DFT results

We ran HSE on ScPdCdZn in F-43m, cubic and found that its DOS within ~0.2 eV of EF is 0.479 states/eV per atom, its average Fermi velocity is 6.738 10⁵ m/s, its isotropic shear modulus μ (Hill approximation) is 21.28 GPa, its isotropic Young's modulus in the Voigt–Reuss–Hill (VRH) scheme is 59.45 GPa, its C11 is 106.0 GPa and its C12 is 91.37 GPa.
When ZnTe (+1.5% uniaxial strain along [111], other dimensions held) is calculated with r²SCAN, the average nearest-neighbor distance is 2.657 Å, the shortest Te–neighbor distance in the first coordination shell is 2.657 Å and the d_max from Te to its first coordination shell is 2.671 Å.
We ran r²SCAN on Rb2Sc2F4Br3Cl in I4mm, tetragonal (-3% biaxial strain in the (001) plane) and found that its strain component in the direction normal to (001) is 1.608 %.
When Zn4Se3Te in Pmm2 is calculated with LDA, the enthalpy of formation is -0.43 eV/atom.
We ran AM05 on Pb2Cd2S3Se in R-3m, rhombohedral (remark: doubtful: it includes the strain energy of another functional's geometry) and found that its enthalpy of formation is -0.47 eV/atom.
We ran r²SCAN on kesterite-type Cu2ZnGeSe4 and found that its conduction-band effective mass is 0.06 mₑ.
We ran GGA-PBEsol on Sr8RuRh3 in Pm-3m, cubic and found that its ρ_calc is 4.986 g/cm^3, its average nearest-neighbor distance is 3.100 Å, its unit-cell parameter a is 7.179 Å and its average nearest-neighbor distance at the 8-coordinate Rh site is 3.113 Å.
We ran GGA-PBEsol on ilmenite-type LiNbO3 in R-3, rhombohedral (-0.5% biaxial strain in the (0001) plane) and found that its ε(0) is 21.6. Experiment gives unstrained LiNbO3 (R3c) a static permittivity of 28 (single crystal, 298 K, component along modulating field).
When GaSnSb in P-3m1 (+3% uniaxial strain along [1-100]) is calculated with OFR2, the DOS within ~0.2 eV of EF is 0.030 states/eV per atom, the energy relative to the unstrained structure is 5.869 meV atom⁻¹ and the tension-positive uniaxial stress is 1.974 GPa.
We ran MACE-MPA-0 (machine-learned potential) on ZrWMo in I4mm and found that its enthalpy of formation is -0.01 eV/atom.
When Mo2RhAl9 in P312, trigonal is calculated with r²SCAN, the phonon resistivity ρph perpendicular to c at T = 300 K is 41.06 μΩ·cm, the ρc (phonon-limited, 300 K) is 56.20 μΩ·cm, the electron-phonon coupling strength λ is 0.281 and the 300 K electron mean free path is 8.111 nm.
When HfNb2S6 in P-31m, trigonal is calculated with LDA, the lowest optical-branch frequency at the BZ center (negative for an imaginary mode) is 102.1 1/cm.
When SrLi2GeS2Se2 in C2, monoclinic (+2% biaxial strain in the (001) plane) is calculated with GGA-PBEsol, the volume per atom is 22.5 A^3/atom.
We ran PET-OMAD-S (machine-learned potential) on InGaPSb in Pmm2 and found that its volume per atom is 26.7 A^3/atom.
We ran r²SCAN on NbO in Pm-3m, cubic and found that its electron-phonon resistivity at 300 K is 18.4 μΩ·cm. Experimentally, it has a resistivity of 21 μΩ cm (295 K).
We ran HSE on MgNiCuZn in F-43m, cubic (at 10 GPa) and found that its lowest optical-branch frequency at the BZ center (negative for an imaginary mode) is 159.7 1/cm.
When Sc2STeSe in P2/m is calculated with r2SCAN+rVV10, the lowest optical-branch frequency at the BZ center (negative for an imaginary mode) is 59.97 1/cm.
When CaBi2ZrO6 in R3 is calculated with r2SCAN0, the theoretical minimum direct band gap is 5.439 eV.
When Ni3Ag in Pm-3m, cubic is calculated with HSE, the lowest optical-branch frequency at the BZ center (negative for an imaginary mode) is 148.7 1/cm.
When LaPt2Al in R-3m, rhombohedral is calculated with GGA-PBEsol, the volume per atom is 20.3 A^3/atom.
We ran r2SCAN+rVV10 on Sn2SSeTe2 in P3m1, trigonal (remark: doubtful: it relaxed to a cell whose proportions differ from the given one's by over 8%; without LO-TO splitting) and found that its highest Γ-point phonon frequency is 276 1/cm.
We ran r²SCAN on ScCdNi4 in F-43m, cubic (+2% uniaxial strain along [001]) and found that its volume per atom is 13.3 A^3/atom.
We ran r²SCAN on Ba2HoSbO6 in Fm-3m (-4.5% biaxial strain in the (001) plane) (remark: not the ground state) and found that its volume per atom is 14.1 A^3/atom.
We ran rVV10 on Ge2As2Te5 in P-3m1 (-2.25% uniaxial strain along [11-20], other dimensions held) and found that its energy relative to the unstrained structure is 4.271 meV atom⁻¹ and its tension-positive uniaxial stress is -2.145 GPa.